DFT results

AgNbO₃ (Pbcm)
functional: BLYP
calculated direct band gap: 2.16 eV
experiment: band gap 2.8 eV (polycrystal, UV-vis absorption)

LiCu₃TiS₄ (P4̄3m)
functional: BEEF-vdW
calculated direct band gap: 1.90 eV

Cu₂MgSiS₄ (Pmn2₁)
functional: PBE
calculated direct band gap: 1.62 eV
experiment: band gap 3.2 eV (orthorhombic)

colquiriite-type LiSrAlF₆
functional: optB86b-vdW
calculated direct band gap: 7.52 eV
experiment: optical gap 10.4 eV (optical absorption edge)

MgO
functional: optB86b-vdW
calculated direct band gap: 4.74 eV
experiment: band gap 7.8 eV (direct)

LaCuOSe (P4/nmm)
functional: rev-vdW-DF2
calculated direct band gap: 1.54 eV
experiment: band gap 2.8 eV (direct)

MgB₄ (Pnma)
functional: vdW-DF3-opt2
calculated direct band gap: 0.71 eV

Ni₃TeO₆ (R3)
functional: r2SCANh
calculated direct band gap: 3.15 eV
experiment: optical gap 2.6 eV (roughly, the onset of strong interband transitions, at 4.2 and 300 K, from optical transmittance, on a single crystal)